Crystal, Symmetry, Method, V/N [Å³ per atom], experiment
intermetallic ThPa₉, "P4/nmm, #129", r²SCAN, 25, -
BaY₂O₄ (barium yttrium oxide), "Pnma, #62", r²SCAN, 16, -
TlLaSe₂ (thallium lanthanum selenide), "R-3m, #166", r²SCAN+rVV10, 32, -
Y2SiO5, P21/c, PBEsol, 12, Y2SiO5 (C2/c): volume 13.83 Å³/atom (diffraction)
intermetallic Er₂Ru₂Pb, "Cmmm, #65", PBEsol, 22, -
Rh₆InGe₄ (rhodium indium germanide), "P-6m2, #187", PBE, 16, -
intermetallic LiY₂Ru, "Fm-3m, #225", r²SCAN+rVV10, 21, -
CuIXe, "P4/nmm, #129", r²SCAN+D4, 37, -
Na4P4O8N4H4·2H2O, C2/c, r²SCAN, 11, -
KAuS₂ (potassium gold sulfide), "P4/mbm, #127", r²SCAN+rVV10, 24, -
Pb₃BiTe₅ (lead bismuth telluride), "P3m1, #156", r²SCAN, 35, -
V₃CrB₄ (vanadium chromium boride), "Amm2, #38", r²SCAN, 9, -
intermetallic YTh₃Ni₈, "Fmmm, #69", r²SCAN, 18, -
NbS2Cl2, P-1, r²SCAN+rVV10, 22, NbS2Cl2 (C2/m): volume 21.75 Å³/atom (diffraction)
intermetallic ScIr₄In₄, "R-3m, #166", r²SCAN, 18, -
intermetallic RhPb₂, "I4/mcm, #140", PBE, 23, volume 21.64 Å³/atom (diffraction)